{"compound": "Fe7Co", "space_group": "R-3m", "method": "BEEF-vdW", "ΔHf [eV per atom]": -0.03}
{"compound": "Zn4S2SeTe", "space_group": "P3m1", "system": "uniaxial strain ∥ [0001]: -2%", "method": "r2SCAN meta-GGA", "cell parameter a [Å]": 4.004, "unit cell dimension c [Å]": 25.66, "theoretical density [g/cm^3]": 4.962, "mean nearest-neighbour distance [Å]": 2.383, "minimum first-shell distance around S [Å]": 2.303, "d_max from S to its first coordination shell [Å]": 2.401}
{"compound": "bismuth oxyselenide", "space_group": "I4/mmm", "system": "under +1.5% shear between [001] and [100]", "lab value": "unstrained Bi2O2Se (body-centred tetragonal, I4/mmm): electron mass 0.14 m_e (single crystal, in the basal plane, 10 K, ARPES)", "method": "LAK", "electron effective mass [m₀]": 0.20}
{"compound": "cubic perovskite lead metastannate", "space_group": "Pm-3m", "lab value": "PbSnO3 (Fd-3m): band gap 2.8 eV (powder, UV-vis diffuse reflectance)", "method": "HSE06 hybrid DFT", "calculated Eg (direct) [eV]": 3.754}
{"compound": "C7H9NO2Se", "space_group": "P1", "system": "[001] axis strained by +2.4%, remaining dimensions unchanged", "method": "HSEsol", "remark": "doubtful: a control may not isolate what it is meant to, or may not be quite as described", "calculated band-gap energy [eV]": 5.17}
{"compound": "CdAl2O4", "space_group": "P-42m", "method": "rSCAN", "volume [A^3/atom]": 13.1}
{"compound": "Li2TlAsS4", "space_group": "I-42m", "system": "biaxially strained by +0.5% in the (100) plane", "method": "DD-r2SCANH", "calculated Eg (direct) [eV]": 2.920, "median of the energy distribution of optical transitions [eV]": 7.152}
{"compound": "MgCd2Zn4Te7", "space_group": "R3m", "system": "biaxially strained by +1.5% in the (0001) plane", "method": "MACE-MPA-0 (machine-learned potential)", "volume [A^3/atom]": 33.1}